Calculated properties

Ni3PtAl4 in P4/mmm by r2SCAN → theoretical density 8.01 g/cc, ΔE vs. competing phases 37 meV per atom, atomization energy per atom 5.00 eV atom⁻¹, density of states at the Fermi level 0.39 per eV per atom
SrNi5Si3 in Cmcm by r2SCAN → volume per atom 14.0 Å^3/atom
trigonal KBeVO4 in P-3m1, #164 by r²SCAN+rVV10 → theoretical density 2.79 g/cc, ΔE vs. competing phases 46 meV per atom, atomization energy per atom 5.67 eV atom⁻¹
monoclinic MnO(OH) in Cm, #8 by r²SCAN+U → volume per atom 9.3 Å^3/atom [observed: MnO(OH) (Pnma): volume = 8.72 Å³/atom (diffraction)]